First-principles data

Cd2MgSe2Te in #8 / PBEsol / calculated energy gap: 0.9 eV
MgSrBaAs2 in #36 / HSE06 / calculated energy gap: 1.6 eV
Zn4CsP2As in #123 / HSE06 / calculated energy gap: 0.9 eV
Al2Sc6CO in #225 / PBEsol / calculated energy gap: 0.0 eV
RuMo in #51 / HSEsol / calculated energy gap: 0.0 eV [expt.: Mo0.5Ru0.5 (alloy): band gap 0 eV (a metal, no gap)]
Cu2Co3W in #123 / PBEsol / calculated energy gap: 0.0 eV
MgLa2HfO6 in R-3 / LDA / calculated energy gap: 4.2 eV
K2ThI6 in P-31m / HSE06+D3(BJ) / calculated energy gap: 4.1 eV
Zn6Se5Te in P3m1 / HSE06 / calculated energy gap: 1.5 eV
berndtite (stannic sulfide) in #164 / BEEF-vdW / calculated energy gap: 1.6 eV [expt.: band gap 2.28 eV (single crystal, p-type, halogen-free vapor transport, 5% excess sulfur)]
BCl in P42/nmc / HSE06+D3 / calculated energy gap: 4.3 eV
GdRbS2 in R-3m / PBEsol / calculated energy gap: 1.8 eV [expt.: GdRbS2 (R-3m): optical gap 3.86 eV (at room temperature, from photoluminescence excitation spectra, on an Eu-doped single crystal)]
scheelite-type calcium molybdenum oxide / GW (G₀W₀@r2SCAN) / calculated energy gap: 5.5 eV [expt.: band gap 3.79 eV (tetragonal scheelite, powder, UV-vis diffuse reflectance)]
Si4C3Ge in #215 / PBEsol+SOC / calculated energy gap: 0.0 eV
Al4TaY in #216 / HISS / calculated energy gap: 0.0 eV
Sn2CdSe2Te in #156, (0001) plane strained biaxially by +3% / MS2 / calculated energy gap: 0.3 eV
Ga2PN in P3m1 / HISS / calculated energy gap: 0.0 eV
Ga3InAs2N2 in #6 / rev-vdW-DF2 / calculated energy gap: 0.0 eV
Sn2GaAlBa in #119 / HSE06 / calculated energy gap: 0.0 eV
mercury(II) selenide (HgSe) in #154, ε = -2.25% along [1-100], all other strain components zero / LDA / calculated energy gap: 0.5 eV [expt.: unstrained HgSe (F-43m): band gap 0.0 eV (zero-gap material)]
ZnSe in I4/m / WC / calculated energy gap: 1.3 eV [expt.: ZnSe (F-43m): band gap 2.7 eV (bulk)]
MgCa3PAsI2 in #6 / HSE06 / calculated energy gap: 2.1 eV
gadolinium disilicate (Gd2Si2O7) in #12, under 5 GPa / r2SCAN / calculated energy gap: 5.0 eV
trisodium arsenide (Na3As) in #221 / PBEsol+D3(BJ) / calculated energy gap: 0.5 eV